Calculated properties

- In2RuFeO6 (R3): MACE-MPA-0 (machine-learned potential) atomic volume 12.1 Å3/atom
- Ge₈Si₇C (Cm), -2.4% strain along [001], no Poisson relaxation: GFN1-xTB (tight binding) strain energy 5.727 meV per atom, uniaxial normal stress (compression negative) -3.595 GPa
- ordered In₀.₅GaAl₀.₅S₃ (Cm): PBEsol+D3(BJ) electron effective mass m* 0.18 m_0
- CuPt-type In₀.₅Ga₀.₅P, (0001) plane strained biaxially by -1.5%: MACE-MPA-0 (machine-learned potential) atomic volume 23.4 Å3/atom
- Cu₂ScLaO₄ (C2/m): SevenNet-0 (machine-learned potential) (remark: without LO-TO splitting) top zone-centre optical mode 670 1/cm
- SnSi5C6 (R3), -0.75% uniaxial strain along [1-100]: GFN1-xTB (tight binding) atomic volume 11.5 Å3/atom
- ordered Ti₀.₅Zr₀.₅O₂ (Cmmm): GW (G0W0@PBE) calculated minimum direct energy gap 3.748 eV; vs observed: Ti0.5Zr0.5O2 (alloy, Pbcn): band gap 3.65 eV (diffuse reflectance at room temperature)
- ZnScAlO4 (Imma): DFT-LDA harmonic mean of the directional hole effective masses 1.003 m_0